First-principles data

## ordered Mg0.5Zn0.5WO4 in P2, +2% (001) biaxial strain
GGA-PBE results
calculated lowest direct band-gap energy E_dir: 3.118 eV

## Ge1 Hf1 O4 in P-6m2
HSE06@PBE results
calculated lowest direct band-gap energy E_dir: 6.044 eV

## In1 N1, +1% (0001) biaxial strain
PBE0 results
remark: doubtful: the step to a band edge, which was taken from another method's bands, may not hold here
calculated lowest direct band-gap energy E_dir: 1.378 eV
observed: unstrained In1 N1 (P63mc): band gap 0.7 eV (approximate)

## Ca3PbS in Pm-3m, at 1 GPa
PBE0 results
calculated lowest direct band-gap energy E_dir: 1.036 eV

## rutile GeO2 in P42/mnm
GW (G0W0@PBE) results
calculated lowest direct band-gap energy E_dir: 3.055 eV
observed: band gap 4.68 eV (rutile)

## O2 Si1 in P6222, -2% (0001) biaxial strain
GGA-PBEsol results
calculated lowest direct band-gap energy E_dir: 5.626 eV
observed: unstrained O2 Si1 (P42/mnm): optical gap 8.75 eV (single crystal, 290 K, optical absorption threshold)

## InGa2As3 in I-4m2, +2.4% biaxial strain in the (001) plane
r²SCAN results
calculated lowest direct band-gap energy E_dir: 0.279 eV

## ordered Ge1.5Si1.5N4 in Pm, uniaxial strain ∥ [100]: +3%, transverse dimensions constant
GGA-PBE results
calculated lowest direct band-gap energy E_dir: 2.745 eV

## Br3 Cl3 Cs2 Te1 in R3m
GGA-PBEsol results
calculated lowest direct band-gap energy E_dir: 2.472 eV

## ordered Ba0.5Ca0.5Mg2P2 in P2/m, in the BaCaMg4As4 lattice
PBE+D3 results
calculated lowest direct band-gap energy E_dir: 1.382 eV

## zinc-blende GaN in F-43m, +1% uniaxial strain along [111]
GGA-PBE results
calculated lowest direct band-gap energy E_dir: 1.666 eV
observed: unstrained GaN (β, F-43m): band gap 3.23 eV (300 K, direct)

## Al1 Ga1 In1 O6 Sc1 in Cm, -0.75% (001) biaxial strain
GGA-PBEsol results
calculated lowest direct band-gap energy E_dir: 2.697 eV